Computed values

According to r²SCAN+rVV10, Rb2NaLiYb4I12 (C2/m) has a formation energy per atom of -1.65 eV per atom.
At the r²SCANh level, monoclinic MgUHf22O24N16 (Pm, No. 6) shows a calculated bandgap of 3.08 eV.
According to r²SCAN, the neutral In vacancy in monoclinic Rh2InAs (rhodium indium arsenide) (P21/c, No. 14) (In-rich) has a ΔEf of 3.06 eV.
According to G0W0 with spin-orbit coupling, Al9O12(AsO4) (P21) has a calculated bandgap of 7.77 eV.
According to r²SCAN, triclinic Ba3LaCu4OSe4F3 (P-1, No. 2) has a net magnetization of 0.00 μB per atom.
According to r²SCAN, HeY8P8 (F-43m) (no spin) has a mean atomic volume of 22.0 A^3/atom.
According to an optimally tuned hybrid (PBE-based), beta-cadmium orthotellurate has an optimally tuned short-range exact-exchange fraction of 23.4 % and a spread of the Wannier function used for tuning of 0.99 Å².
At the r²SCAN level, Ta2O5 (Cmc21) (no spin) shows a mean atomic volume of 11.9 A^3/atom. When Ta2O5 (Pmmm) is measured, the volume is 12.73 Å³/atom (diffraction).
At the r²SCAN level, corundum-type Mg4Ta2O9 shows a formation energy per atom of -3.10 eV per atom.
According to r²SCAN+rVV10, trigonal ScGeAsO6 (P312, No. 149) has a DOS effective mass of electrons mde of 1.67 mₑ, a density of states effective mass of holes mdh of 11.37 mₑ, a minimum CB to CB+1 separation ΔE_min around the CBM of 0.47 eV, a lightest principal electron mass of 1.03 mₑ, a m*e along the heaviest axis of 1.28 mₑ and an absolute CBM offset between spin channels of 0.00 eV.
According to r²SCAN, monoclinic Sr4ON2 (P2/m, No. 10) (remark: the magnetic order is undecided) has a maximum magnetic moment on an individual atom of 0.22 μB, a μ_0M_s of 0.00 T, an abs(P(EF)) of 86 % and an energy of the lowest non-ferromagnetic order relative to the ferromagnetic state of 2 meV per magnetic atom.
According to r²SCAN+rVV10, the (001) surface plane of triclinic Ta2WMo2O14 (tantalum tungsten molybdenum oxide) (P-1, No. 2) has an E_vac − E_CBM (semilocal DFT) of 6.41 eV and an E_vac − E_VBM (semilocal DFT) of 8.97 eV.
According to HSE06, as a correction to r²SCAN+rVV10, the (100) surface of SnO2 (Pnma) has an IP (HSE06) of 9.19 eV and a hybrid-functional (HSE06) electron affinity at the most stable facet of 6.12 eV. Measurements on SnO2 (P42/mnm) find an ionisation energy of 7.9 eV and an electron affinity of 4.8 eV.
At the r²SCAN level, ThZr5GeN2Te (Pmmn) shows a net magnetization of 0.00 μB per atom.
At the r²SCAN+rVV10 level, orthorhombic Be3SiPS2Cl3 (Fmm2, No. 42) shows a net magnetization of 0.00 μB per atom.
According to r²SCAN+rVV10, tetragonal HgAu2SnTe4 (mercury gold tin telluride) (I-42m, No. 121) has a mean atomic volume of 32.7 A^3/atom.